Formula & Symmetry & System & Functional & Volume [Å³ per atom] & experimental value \\
\hline
cubic Pt$_3$V & Pm$\bar{3}$m, cubic & - & PBEsol & 14.5 & volume = 14.59 Å³/atom (diffraction) \\
trigonal CaS$_3$Sn$_2$ & P$\bar{3}$m1, trigonal & under 3 GPa pressure & r2SCAN & 23.4 & - \\